Calculated properties

Crystal & Space group & Case & Functional & Remark & Result & experimental value \\
\hline
bcc molybdenum & - & - & DFT (LDA) & - & DOS within ~0.2 eV of E_F 0.622 states/eV per atom; Fermi velocity averaged over the Fermi surface 8.180 10⁵ m/s & - \\
TiAlN2 & I-42d, #122 & keeping the GaAlN2 lattice & DFT (LDA) & - & DOS within ~0.2 eV of E_F 0.554 states/eV per atom & - \\
BaSn & Cmcm, #63 & - & DFT-PBEsol & - & DOS within ~0.2 eV of E_F 0.390 states/eV per atom; Fermi velocity averaged over the Fermi surface 3.276 10⁵ m/s; free-carrier plasma energy averaged over all directions 1.809 eV; orientationally averaged ρλ figure of merit 62.76 10⁻¹⁶ Ω m² & - \\
CsCl-type RhIn & - & - & DFT-PBEsol & - & DOS within ~0.2 eV of E_F 0.620 states/eV per atom; Fermi velocity averaged over the Fermi surface 3.982 10⁵ m/s & - \\
rock-salt NbC & Fm-3m & +1.6% biaxial strain in the (001) plane, other dimensions held & PBE+SOC & - & DOS within ~0.2 eV of E_F 0.374 states/eV per atom; Fermi velocity averaged over the Fermi surface 7.891 10⁵ m/s & - \\
body-centered cubic wolfram & - & - & PBE+SOC & - & DOS within ~0.2 eV of E_F 0.429 states/eV per atom; Fermi velocity averaged over the Fermi surface 7.954 10⁵ m/s & - \\
L12 ScGa3 & - & ε_biax = -2.25% in the (111) plane, all other strains zero & DFT-PBEsol & - & DOS within ~0.2 eV of E_F 0.414 states/eV per atom; free-carrier plasma energy averaged over all directions 6.852 eV; basal-plane Drude plasma energy ħω_p 6.775 eV; Drude ħω_p (c-axis component) 7.004 eV; orientationally averaged ρλ figure of merit 9.620 10⁻¹⁶ Ω m²; in-plane ρλ product 9.946 10⁻¹⁶ Ω m² & - \\
Ti3Ta3Al2 & R32, #155 & keeping the Ti3W3Al2 lattice & DFT-PBE & - & DOS within ~0.2 eV of E_F 1.281 states/eV per atom & - \\
Ti2InC MAX phase & - & biaxial ε_∥ = +2%, (0001) plane & DFT (r2SCAN) & - & DOS within ~0.2 eV of E_F 0.298 states/eV per atom; elastic strain energy 12.59 meV atom⁻¹; average in-plane stress (σ_xx + σ_yy)/2 (tensile > 0) 6.478 GPa & - \\
LiAu2Al & Fm-3m, #225 & - & DFT (r2SCAN) & - & DOS within ~0.2 eV of E_F 0.237 states/eV per atom; Fermi velocity averaged over the Fermi surface 13.58 10⁵ m/s & - \\
nickeline (NiAs) & P63/mmc & - & DFT (LDA) & - & DOS within ~0.2 eV of E_F 0.569 states/eV per atom & - \\
gamma-titanium monoaluminide & P4/mmm, #123 & under 6 GPa pressure & DFT (r2SCAN) & - & DOS within ~0.2 eV of E_F 0.775 states/eV per atom; Fermi velocity averaged over the Fermi surface 4.175 10⁵ m/s; free-carrier plasma energy averaged over all directions 5.141 eV; basal-plane Drude plasma energy ħω_p 5.326 eV; Drude ħω_p (c-axis component) 4.748 eV; orientationally averaged ρλ figure of merit 8.834 10⁻¹⁶ Ω m² & - \\
Ti2CN & P-6m2, #187 & - & vdW-DF2 & - & DOS within ~0.2 eV of E_F 0.414 states/eV per atom; Fermi velocity averaged over the Fermi surface 3.986 10⁵ m/s & - \\
AlB2-type magnesium diboride & - & under 10 GPa pressure & DFT (LDA) & - & DOS within ~0.2 eV of E_F 0.223 states/eV per atom; Fermi velocity averaged over the Fermi surface 8.593 10⁵ m/s; free-carrier plasma energy averaged over all directions 7.433 eV; basal-plane Drude plasma energy ħω_p 7.500 eV; Drude ħω_p (c-axis component) 7.297 eV; orientationally averaged ρλ figure of merit 8.388 10⁻¹⁶ Ω m² & MgB2 (P6/mmm): plasma energy 6.3 eV (roughly, along c, from the spectral weight below 1.7 eV, at room temperature, by ellipsometry and reflectivity, on a single crystal); MgB2 (P6/mmm) at ambient pressure: plasma energy 6.3 eV (in the basal plane, 295 K, ellipsometry and reflectivity) \\
AgMo3 & P4/mmm, #123 & - & DFT-PBEsol & doubtful & DOS within ~0.2 eV of E_F 0.926 states/eV per atom & - \\
VPd2 & Immm, #71 & - & DFT (r2SCAN) & - & DOS within ~0.2 eV of E_F 0.786 states/eV per atom; Fermi velocity averaged over the Fermi surface 4.239 10⁵ m/s & - \\
NbWCo6 & P-6m2 & - & PW91 & - & DOS within ~0.2 eV of E_F 0.963 states/eV per atom & - \\
fcc aluminium & - & biaxial ε_∥ = -1%, (110) plane & DFT-PBE & - & DOS within ~0.2 eV of E_F 0.401 states/eV per atom; Fermi velocity averaged over the Fermi surface 14.36 10⁵ m/s; free-carrier plasma energy averaged over all directions 12.45 eV; orientationally averaged ρλ figure of merit 5.023 10⁻¹⁶ Ω m² & unstrained Al (Fm-3m): plasma energy 14.98 eV, product of resistivity and mean free path 7.6 10⁻¹⁶ Ω m² (single crystal, by Fuchs' model, residual resistivity against thickness) \\
anti-CdI2-type dititanium monoxide & P-3m1, #164 & - & DFT-PBEsol & - & DOS within ~0.2 eV of E_F 0.365 states/eV per atom; Fermi velocity averaged over the Fermi surface 3.621 10⁵ m/s; free-carrier plasma energy averaged over all directions 3.628 eV; basal-plane Drude plasma energy ħω_p 2.971 eV; Drude ħω_p (c-axis component) 4.674 eV; orientationally averaged ρλ figure of merit 16.22 10⁻¹⁶ Ω m² & - \\
YPt2 & Fd-3m & on the lattice of LaPt2 & LDA+SOC & - & DOS within ~0.2 eV of E_F 0.554 states/eV per atom & - \\
hcp elemental magnesium & - & - & DFT-PBEsol & - & DOS within ~0.2 eV of E_F 0.375 states/eV per atom; Hill-averaged shear modulus G_H 20.23 GPa; polycrystalline Young's modulus (Hill) 51.56 GPa; C11 67.15 GPa; C12 27.98 GPa; C13 20.71 GPa & shear modulus 17.3 GPa (hcp, polycrystal), Young's modulus 44 GPa (hcp, 293 K), C11 59.7 GPa (hcp, single crystal, 298 K), C12 25.61 GPa (single crystal, 298 K), C13 21.7 GPa (experimental value quoted from the AIP Handbook) \\
hafnium(IV) carbide & Fm-3m, #225 & keeping the NbC lattice & DFT (LDA) & - & DOS within ~0.2 eV of E_F 0.134 states/eV per atom & - \\
AlB2-type yttrium diboride & - & under 6 GPa pressure & BLYP & - & DOS within ~0.2 eV of E_F 0.319 states/eV per atom; Fermi velocity averaged over the Fermi surface 5.922 10⁵ m/s; free-carrier plasma energy averaged over all directions 5.068 eV; basal-plane Drude plasma energy ħω_p 5.248 eV; Drude ħω_p (c-axis component) 4.687 eV; orientationally averaged ρλ figure of merit 11.89 10⁻¹⁶ Ω m² & - \\
NbVRuC & P-6m2, #187 & - & DFT (r2SCAN) & - & DOS within ~0.2 eV of E_F 0.671 states/eV per atom & - \\